Task: estimate the PBE result for the neutral point defect V(Sn) (site 2 of 2) in SnGe2 (#156) (periodic cell with 24 atoms).
Answer: mean outward shift of the defect site's first shell of neighbours -0.313 Å and largest shift of a host atom 0.479 Å

Task: estimate the PBEsol result for the (010) surface of InGa2AlP4 (Cm) (7.8 Å film).
Answer: ionization energy 5.54 eV

Q: What does MACE-MPA-0 (machine-learned potential) give for NiCu2Al (#156)?
A: The bulk modulus is 135 GPa.

Task: estimate the MACE-MPA-0 (machine-learned potential) result for the (11-20) surface of VMoN2 (P63/mmc) (5.6 Å film).
Answer: surface energy 1.79 J/m2

Q: What does PBE give for a neutral O interstitial in CsFeS2 (Imm2) (32-atom cell, from the pure elements)?
A: The defect formation energy is -0.92 eV.

Q: What does HSE06@PBE give for Mg2Zn3S5 (Cm)?
A: The computed widest gap near the Fermi level is 3.579 eV and the computed gap between filled and empty levels is 3.579 eV.

Q: What does PBE give for the α-quartz silica(0001) surface (#154) (9.1 Å slab) (remark: doubtful: it includes the strain energy of another functional's geometry)?
A: The surface energy is 2.22 J/m2.
Experiment gives SiO2 (quartz, P3121) a mean surface energy of 0.78 J/m² (powder).

Q: What does PBE+D2 give for a freestanding sheet of NiClBr (#160) (number of layers: 2) (remark: doubtful)?
A: The electron affinity is 5.04 eV.

Q: What does PET-OMat-S (machine-learned potential) give for TiMoCo2Si2 (#26)?
A: The shear modulus (Hill average) is 114.7 GPa, the Young's modulus (Hill average) is 290.6 GPa, the Poisson's ratio (Hill average) is 0.267, the longitudinal speed of sound in a polycrystal is 7.234 km/s, the transverse speed of sound in a polycrystal is 4.079 km/s and the elastic Debye temperature is 578.1 K.

Task: estimate the PBEsol result for the ordered Ge0.5Si0.5O2(001) surface (#14) (9.4 Å slab).
Answer: ionization energy 7.13 eV

Task: estimate the HSE06@PBE result for a freestanding sheet of Bi2SSeTe (#160) (number of layers: 3) (remark: doubtful).
Answer: ionization energy 5.91 eV

Task: estimate the PET-MAD-S 1.6 (machine-learned potential) result for ordered PbSe0.2Te0.8 (#12).
Answer: bulk modulus 40 GPa

Q: What does PBE give for a (110)-oriented film of calcium telluride (ca. 9 Å thick, outermost calcium exchanged for cadmium)?
A: The ionization energy is 5.33 eV.

Task: estimate the r2SCAN result for Hg substituting for Al (site 2 of 3) in InAl3O6 (R3) (1 in 12).
Answer: net spin moment of the cell 1 μB and largest spin moment on one atom 0.167 μB

Task: estimate the HSE06 result for the beta-silicon nitride(0001) surface (#176) (7.3 Å slab).
Answer: computed smallest direct gap 3.278 eV
Experimentally, bulk Si3N4 (Fd-3m) has a band gap of 4.85 eV (powder, soft X-ray emission and absorption).

Task: estimate the MACE-MPA-0 (machine-learned potential) result for the chalcopyrite copper indium sulfide(110) surface (#122) (7.9 Å slab).
Answer: surface energy 0.41 J/m2

Task: estimate the HSEsol result for Cs2PtClF5 (#107) (remark: doubtful: it includes the strain energy of another functional's geometry).
Answer: energy of mixing from Cs2PtF6 and Cs2PtCl6 in the Fm-3m structure 19.32 meV/atom

Q: What does SCAN give for a (111)-oriented film of rhodium (ca. 9 Å thick, outermost rhodium exchanged for platinum)?
A: The work function is 5.60 eV.

Q: What does PBEsol give for the tantalum diarsenide(100) surface (#12) (8.1 Å slab)?
A: The mean distance to the nearest neighbour is 2.606 Å, the distance between the film's outermost nuclei is 6.616 Å and the shortest distance between two atoms is 2.551 Å.

Task: estimate the PBEsol result for fluorite-type platinum dialuminide.
Answer: lattice constant a 5.904 Å, density 8.038 g/cm³, mean distance to the nearest neighbour 2.557 Å and shortest distance between two atoms 2.557 Å
When PtAl2 (Fm-3m) is measured, a = 5.92 Å (cF12) and the density is 7.963 g/cm³ (X-ray).

Q: What does PET-OMat-S (machine-learned potential) give for ordered Sn0.5Si0.25Ge0.25S2 (#5)?
A: The transverse speed of sound in a polycrystal is 2.071 km/s and the elastic Debye temperature is 226.0 K.

Q: What does r²SCAN+D3(BJ) give for a freestanding sheet of β-H2CdO2 (number of layers: 4)?
A: The computed band gap is 2.40 eV.
In the lab, H2CdO2 (P-3m1) shows a band gap of 4.45 eV (nanostructure, 40 nm, optical absorption).

Q: What does r2SCAN give for the neutral point defect V(Se) in MoSeTe (#164) (biaxial ε∥ = +1.2%, (0001) plane in the ordered lattice's basis, cell size 24 atoms) (remark: doubtful)?
A: The net spin moment of the cell is 0.123 μB and the largest spin moment on one atom is 0.053 μB.

Q: What does LDA give for B20-type manganese monogermanide?
A: The lattice constant a is 4.592 Å, the density is 8.752 g/cm³, the mean distance to the nearest neighbour is 2.329 Å and the shortest distance between two atoms is 2.329 Å.
Experiment gives it a = 4.797 Å (cubic B20 (FeSi type), single crystal X-ray diffraction).